Calculated properties

Compound  Space group  Case  Method  Remark  Atomic volume [Å3/atom]  experiment
Y7Au2Te2 (yttrium gold telluride)  No. 44  -  r2SCAN  -  28.2  -
Ge0.25Ir0.75O2  P42/mnm  random alloy  r2SCAN  Its Ir was calculated without spin, though such an ion may have a moment. In our three tests the state with spin was the lower, so these values may be a wrong state's  10.3  -
La3Ni2O6  I4/mmm  -  r2SCAN  -  13.8  volume 13.83 Å³/atom (298 K, diffraction)
GaSb0.111P0.889  F-43m  random alloy  r²SCAN+rVV10  -  20.9  -
TixHf1−xO2 (x = 0.625)  No. 61  randomly mixed alloy  r2SCAN  -  11.6  -
TiSi1−xBx (x = 0.5)  No. 62  randomly mixed alloy  r2SCAN  -  12.7  -
La2NiPt0.75Mn0.25O6  P21/c  random alloy  r²SCAN+U  -  12.3  -
Ti2In0.5Al0.5N  No. 194  randomly mixed alloy  r2SCAN  -  13.7  -
YZrSb  I4/mmm  -  r²SCAN+rVV10  -  25.1  -
ZnMn2Te4 (zinc manganese telluride)  No. 227  -  r²SCAN+rVV10  -  26.9  -
Co1−xRhx (x = 0.508)  No. 225  randomly mixed alloy  r2SCAN  -  12.7  -
Ta2MoSe6 (tantalum molybdenum selenide)  No. 12  -  r²SCAN+rVV10  -  22.1  -
BaYAgTe3 (barium yttrium silver telluride)  No. 63  -  r²SCAN+rVV10  -  32.0  volume 31.42 Å³/atom (diffraction)
As4CdGeIn2  No. 121  -  r²SCAN+rVV10  -  26.5  -
stibnite Sb2S3  Pnma  -  r²SCAN+rVV10  -  24.7  volume 24.25 Å³/atom (diffraction)
GdGaxSc1−xO3 (x = 0.125)  No. 62  randomly mixed alloy  r2SCAN  -  12.3  -
BaSixGe1−xO3 (x = 0.75)  No. 19  randomly mixed alloy  r2SCAN  -  16.3  -
ScxHf1−xAl3 (x = 0.25)  No. 221  randomly mixed alloy  r2SCAN  -  16.8  -
BaOs2P2 (barium osmium phosphide)  No. 139  -  r2SCAN  -  20.2  -
Ca3Ge0.762Sn0.238O  No. 221  randomly mixed alloy  r2SCAN  -  21.2  -
Gd2Sn0.5Ru1.5O7  Fd-3m  random alloy  r2SCAN  -  12.4  -
S2Sc3Se  No. 71  -  r2SCAN  -  18.6  -
Ta5Ge0.75Ga2.25  No. 140  randomly mixed alloy  r2SCAN  -  16.6  -
Sb4Te2S  R-3m  -  r²SCAN+rVV10  -  30.4  -
InxRh1−xN (x = 0.875)  No. 186  randomly mixed alloy  r2SCAN  -  15.3  -
InN1−xAsx (x = 0.062)  No. 186  randomly mixed alloy  r2SCAN  -  16.2  -
As2S0.312Se2.688  No. 14  randomly mixed alloy  r²SCAN+rVV10  -  25.9  -
YZr3N4 (yttrium zirconium nitride)  No. 65  -  r2SCAN  -  12.6  -
NbxZr1−xC (x = 0.733)  No. 225  randomly mixed alloy  r2SCAN  -  11.7  -
HfZr4N5 (hafnium zirconium nitride)  No. 87  -  r2SCAN  -  12.0  -
TixZr1−xS2 (x = 0.897)  No. 164  randomly mixed alloy  r²SCAN+rVV10  -  19.7  -
intermetallic Sr2AuAl  No. 160  -  r²SCAN+rVV10  -  35.1  -